Computed values

monoclinic LaY2LuO6 (No. 8), +0.75% isotropic strain within the (100) plane; GGA-PBE; V/N: 14.6 Å³ per atom
rhombohedral In3AlN4 (No. 160); RPBE; V/N: 15.2 Å³ per atom
In3GaTe4 (I422), +3% biaxial strain in the (110) plane; PET-MAD-S 1.6 (machine-learned potential); V/N: 33.5 Å³ per atom
rhombohedral BeGeAs2 (No. 160); PET-MAD-S 1.6 (machine-learned potential); V/N: 20.0 Å³ per atom
tetragonal PbZrO3 (No. 99); DFT-LDA; V/N: 14.0 Å³ per atom; vs observed: PbZrO3 (Pbam): volume 14.25 Å³/atom (300 K, diffraction)
orthorhombic Au4In7Sb (No. 38); DFT-LDA; V/N: 22.9 Å³ per atom
trigonal Cs2BaZrS4 (No. 164); PET-OMat-S (machine-learned potential); V/N: 31.6 Å³ per atom
rhombohedral GaAlO3 (No. 155), -1.2% isotropic strain within the (10-10) plane; GGA-PBE; V/N: 9.3 Å³ per atom
tetragonal Ni6GeSi (No. 123), -2% isotropic strain within the (001) plane; PET-OMAD-S (machine-learned potential); V/N: 10.4 Å³ per atom
PtCu2Al3 (P4/mmm); r²SCAN; V/N: 13.5 Å³ per atom
tetragonal TaZr2NbO8 (No. 115); MACE-MPA-0 (machine-learned potential); V/N: 11.2 Å³ per atom
monoclinic RuIr4Co3 (No. 3); PET-OMat-S (machine-learned potential); V/N: 13.2 Å³ per atom
rhombohedral ScAlSiO (No. 166); DFT-LDA; V/N: 15.2 Å³ per atom
orthorhombic Zr2WVO8 (No. 65); GGA-PBEsol; V/N: 11.8 Å³ per atom
tetragonal TaNiAl2 (No. 119); EAM (force field) (remark: doubtful: it relaxed to a cell whose proportions differ from the given one's by over 8%); V/N: 15.2 Å³ per atom
triclinic CsSb2Se4 (No. 2), +1% isotropic strain within the (001) plane; GGA-PBEsol; V/N: 30.2 Å³ per atom
InGa2N3 (P3m1); GGA-PBEsol; V/N: 12.7 Å³ per atom
monoclinic Sn7Si (No. 8), +1.5% isotropic strain within the (001) plane; PET-MAD-S 1.6 (machine-learned potential); V/N: 34.0 Å³ per atom
L10 FePt (P4/mmm), at 10 GPa; GGA-PBEsol; V/N: 12.9 Å³ per atom; vs observed: FePt (P4/mmm) at ambient pressure: volume 13.80 Å³/atom (diffraction)
tetragonal ZrSiO4 (No. 115); GGA-PBE; V/N: 10.5 Å³ per atom; vs observed: ZrSiO4 (I41/amd): volume 10.93 Å³/atom (diffraction)
cubic BaZrO3, uniaxial strain ∥ [110]: -2.4%; SevenNet-0 (machine-learned potential); V/N: 15.2 Å³ per atom; vs observed: unstrained BaZrO3 (Pm-3m): volume 14.73 Å³/atom (diffraction)
trigonal HfZr2Se6 (No. 164); MACE-MPA-0 (machine-learned potential); V/N: 23.6 Å³ per atom
hexagonal Ti3V2Si3 (No. 193); r²SCAN; V/N: 14.2 Å³ per atom
ScTiC2 (R-3m), +1% uniaxial strain along [0001]; SevenNet-l3i5 (machine-learned potential); V/N: 11.4 Å³ per atom